Computed values

Formula; Symmetry; Case; experiment; Functional; Remark; Result
In2Ga3As5; C2; -; -; GGA-PBEsol; -; "lattice constant a 13.00 Å; lattice constant b 5.834 Å; lattice constant c 9.195 Å; density 5.458 g/cm³; mean distance to the nearest neighbour 2.490 Å; β of the conventional cell 134.8 °"
Cd4ZnSe2Te3; Imm2; -; -; Stillinger-Weber (force field); -; bulk modulus 48 GPa
PbSb2O6-type SrSb2O6; -; -1% [0001] uniaxial strain; -; PBE+D3(BJ); -; mean electron effective mass 0.40 m_e
BaSrZr2O6; Amm2; -; -; rigid-ion Morse (force field); doubtful; bulk modulus 181 GPa
Ti2MoVSi4; Pmm2; -1.5% (010) biaxial strain; -; PET-OMAD-S (machine-learned potential); -; "energy relative to the unstrained cell 4.867 meV/atom; mean in-plane stress, positive in tension -4.030 GPa"
Al2TaNbN4O2; P1; -2.4% [100] uniaxial strain, lateral dimensions fixed; -; PET-OMat-S (machine-learned potential); -; "energy relative to the unstrained cell 3.474 meV/atom; uniaxial stress, positive in tension -2.654 GPa"
CdHgSSe; P3m1; -; -; PBEsol+D3; -; lowest optical phonon at the zone centre (negative if imaginary) 28.62 cm⁻¹
51R-SiC; R3m; -1% (0001) biaxial strain; unstrained SiC (51-layer polytype, R3m): volume = 10.34 Å³/atom (diffraction); GGA-PBEsol; -; volume 10.1 Å³/atom